{"formula": "Zn₂P₂O₇", "sg": "P2₁/c, No. 14", "xc": "r²SCAN", "heat of formation [eV/atom]": -2.18, "measured": "Zn2P2O7 (C2/c): formation enthalpy = -600 kcal/mol (single crystal, 298.15 K)"}
{"formula": "K₂NaInBr₆", "sg": "P2₁/c, No. 14", "xc": "HSE06", "theoretical Eg (direct) [eV]": 3.82}
{"formula": "Li₂Ca₂O₃", "sg": "Immm, No. 71", "xc": "r²SCAN", "high-frequency dielectric constant ε∞ (r2SCAN)": 3.28}
{"formula": "TaMoO2(PO4)2", "sg": "P4/n", "xc": "r²SCAN", "heat of formation [eV/atom]": -2.50}
{"formula": "AcGaGe", "sg": "I4₁md, No. 109", "xc": "PBEsol", "heat of formation [eV/atom]": -0.72}
{"formula": "ScNiAl₂(010) surface", "sg": "Cmcm, No. 63", "xc": "PET-MAD", "ETS for NH₃ dissociation (relaxed and evaluated with an ML potential) [eV]": -0.37, "E_ads(NH₃, molecular) (MLIP energies and geometries) [eV]": -1.15, "machine-learned force field (MLFF) energy of side-by-side NH₃ dissociation products at MLFF-optimized geometries [eV]": -1.82}
{"formula": "PbHfO₄", "sg": "Cmmm, No. 65", "xc": "r2SCAN+rVV10", "total magnetic moment per atom [Bohr magnetons per atom]": 0.00}
{"formula": "ScZrTe₄", "sg": "P2/m, No. 10", "xc": "PBE", "density [g/cc]": 5.69, "E_hull (compound itself excluded from the hull) [meV per atom]": 53, "energy of cohesion [eV/atom]": 4.25, "total DOS at the Fermi energy [per eV per atom]": 0.37}
{"formula": "niobium-doped WSe₂ with a dopant concentration of 10^20.7 cm⁻³, annealed at 675 °C after growth at 1100 °C, an anion share of 0.65 and a hydrogen partial pressure of 10^−4 bar", "xc": "VASP (PBEsol)", "log₁₀(p/cm⁻³)": 20.70, "acceptor binding energy [eV]": 0.0789, "log₁₀ of the solute saturation concentration in cm⁻³": 21.23, "supersaturation Δμ [eV]": -0.383}
{"formula": "Cd₃SiO₅", "sg": "P4/nmm, No. 129", "xc": "r2SCAN+rVV10", "heat of formation [eV/atom]": -1.94}
{"formula": "lone Sn in HfO2 at Δμ(O) = −2 eV", "xc": "HSE06", "energy depth of the first captured electron [eV]": 0.812, "first-electron optical trap depth [eV]": 2.05, "binding energy [eV]": 0.000}
{"formula": "K₂PtI₆", "sg": "P2₁/c, No. 14", "xc": "r2SCAN+rVV10", "volume per atom [A^3/atom]": 37.1, "measured": "K2PtI6 (P4/mnc): volume = 37.90 Å³/atom (diffraction)"}
{"formula": "gallium-doped silicon with a dopant concentration of 10^20.3 cm⁻³, grown at 900 °C under a hydrogen partial pressure of 10^−2 bar and subsequently annealed at 675 °C", "xc": "Our DFT code (r2SCAN)", "log₁₀(p/cm⁻³)": 20.30, "supersaturation Δμ [eV]": 0.105}
{"formula": "Ra₂Pd₂AuTl", "sg": "Cm, No. 8", "xc": "r²SCAN", "volume per atom [A^3/atom]": 29.0}
{"formula": "Rb₂Zn₃O₄(40-1) surface", "sg": "C2/c, No. 15", "xc": "r2SCAN+rVV10", "specific surface energy [J/m²]": 0.77}
{"formula": "LuPdTe", "sg": "F-43m, No. 216", "xc": "r2SCAN+rVV10", "total magnetic moment per atom [Bohr magnetons per atom]": 0.00}